monoclinic NaNiO2 (sodium nickel oxide) (P2/c) / DFT (PBEsol) / volume per atom 9.8 Å³ per atom; vs experiment: NaNiO2 (C2/m): volume 9.98 Å³/atom (diffraction)
trigonal Ga3B5N5As3 (P3m1), in the Al3B5N5As3 lattice / r2SCAN+rVV10 / avg. NN distance r_NN 1.910 angstrom / mean first-shell distance ⟨R⟩ for the Ga site 2.468 angstrom
orthorhombic IrCrTe (Cmcm), under an applied pressure of 4 GPa / rVV10 / bulk modulus 91 GPa
tetragonal Sn2CdPbS4 (I4/mmm) / DFT (r2SCAN) / lattice parameter along the a axis 5.806 angstrom / cell parameter along the c axis 11.40 angstrom / ρ 5.921 g/cm^3 / avg. NN distance r_NN 2.790 angstrom